DFT results

With r2SCAN meta-GGA, we obtain for Ru1 Si2 (No. 64) a V/N of 13.9 Å^3/atom. As measured, Na2UO4 (Pccn) has a volume of 14.49 Å³/atom (diffraction). With r2SCAN meta-GGA, we obtain for sodium monouranate (Na2UO4) (No. 56) a V/N of 14.9 Å^3/atom.